DFT results

rhombohedral SnSi$_{6}$Ge$_{7}$ in R3 ((0001) plane strained biaxially by +1.6%) was studied in DFT-PBEsol, where its average volume per atom equals 22.8 Å^3/atom.
Within MACE-MPA-0 (machine-learned potential), tetragonal NbMnN in I$\bar{4}$m2 is found to have a lowest zone-center optical phonon frequency (negative if imaginary) of 137.1 cm⁻¹.
monoclinic SnMoS$_{4}$ in Cm (-0.8% [010] uniaxial strain) was studied in PBE+D3(BJ), where its longest Mo–neighbour distance in the first coordination sphere equals 2.444 Å and its average transverse strain equals 0.186 %.
orthorhombic TiNbRu$_{4}$IrAl$_{3}$ in Amm2 was studied in LDA (VWN), where its density of states N(E) averaged over approximately E$_{F}$ ± 0.2 eV equals 0.393 states/eV per atom.
monoclinic InGa$_{2}$BN$_{4}$ in Cm (pressurized to 10 GPa) was studied in PBE+D3(BJ), where its theoretical E$_{gap}$ equals 1.17 eV.
HfZr3O8 in Pmmm was studied in PBE0@PBE, where its theoretical E$_{gap}$ equals 6.24 eV.
Sn2BiTaO6 in Amm2 was studied in DFT-PBEsol, where its hole effective mass (harmonic mean over directions) equals 0.662 m0.
rhombohedral PbTi$_{2}$NbO$_{6}$ in R32 was studied in vdW-DF-C09, where its theoretical E$_{gap}$ equals 0.00 eV.
Within revTPSS, monoclinic TiSiO$_{4}$ (titanium orthosilicate) in P2 is found to have a theoretical minimum vertical band gap of 4.012 eV.
Within PBE+D3+SOC, S in P3121 (remark: doubtful: it relaxed to a cell whose proportions differ from the given one's by over 8%; without LO-TO splitting) is found to have a highest optical phonon frequency at Γ of 462 cm⁻¹. In experiments on S (orthorhombic S8, Fddd), the highest zone-centre phonon is 470 cm⁻¹ (powder, Raman).
Within MACE-MPA-0 (machine-learned potential), rhombohedral Cs$_{2}$LiInCl$_{6}$ in R$\bar{3}$m is found to have a ΔE$_{f}$ of -1.78 eV/atom.
Within MACE-MPA-0 (machine-learned potential), orthorhombic AgCuAl$_{2}$ in Pmm2 (+3% [001] uniaxial strain) is found to have an average volume per atom of 15.3 Å^3/atom.
Within DFT-PBE, Mg3Zn2O5 in R-3m (at 4 GPa) is found to have a lattice constant a of 3.005 Å, a lattice constant c of 36.81 Å, a ρ$_{calc}$ of 4.908 g/cm^3, an average nearest-neighbor distance ⟨d$_{NN}$⟩ of 2.117 Å, a minimum distance from O to its nearest neighbors of 2.099 Å and a longest O–neighbour distance in the first coordination sphere of 2.152 Å.
Within HSEsol, a sheet of Ta$_{2}$Te$_{3}$Se (remark: doubtful: this k-mesh is coarse for a metal) is found to have a work function Φ of 4.64 eV.
ZnO in F-43m (-1% biaxial strain in the (111) plane) was studied in PBEsol+D3(BJ) (remark: without LO-TO splitting), where its highest optical phonon frequency at Γ equals 421 cm⁻¹. Experimentally, ZnO (P63mc) has a highest zone-centre phonon of 552 cm⁻¹ (the silent B1 mode, at 10 K, by inelastic neutron scattering, on a single crystal).
triclinic Se$_{5}$S in P1 (+2% axial strain along [001] at fixed cross-section) was studied in HSE06@PBE, where its theoretical E$_{gap}$ equals 1.62 eV.
InGaAl2N4 in P-42m (+3% biaxial strain in the (100) plane) was studied in MACE-MPA-0 (machine-learned potential), where its average volume per atom equals 12.3 Å^3/atom.
Within GFN1-xTB (tight binding), monoclinic CaGa$_{4}$O$_{7}$ in C2/c is found to have an average volume per atom of 13.3 Å^3/atom. Experimentally, it has a volume of 13.36 Å³/atom (diffraction).
trigonal GeSiO$_{4}$ in P321 was studied in DFT (LDA), where its average volume per atom equals 15.7 Å^3/atom.
PdCu2AuSn2 in I4mm was studied in DFT-PBEsol, where its ρ × λ parallel to the c axis equals 18.74 10⁻¹⁶ Ω m².
Within DFT-PBE, monoclinic TiSi$_{2}$O$_{6}$ in C2 (-3% biaxial strain parallel to (001), zero out-of-plane strain) is found to have a hole effective mass (harmonic mean over directions) of 2.750 m0, a strain energy of 6.278 meV per atom and an average in-plane stress (tensile positive) of -2.023 GPa.
Within DFT (LDA), monoclinic SiC (carborundum) in Cm (-0.8% [010] uniaxial strain) is found to have a theoretical E$_{gap}$ of 0.00 eV. In the lab, unstrained SiC (6H) shows a band gap of 3.03 eV (indirect; same value listed for 0 K and room temperature).
Within SevenNet-l3i5 (machine-learned potential), SrZn2Ge2 in I4/mmm (+2% uniaxial strain along [100]) is found to have an average volume per atom of 21.3 Å^3/atom.
orthorhombic VTiO$_{4}$ in Cmmm was studied in DFT-PBE, where its average volume per atom equals 10.4 Å^3/atom.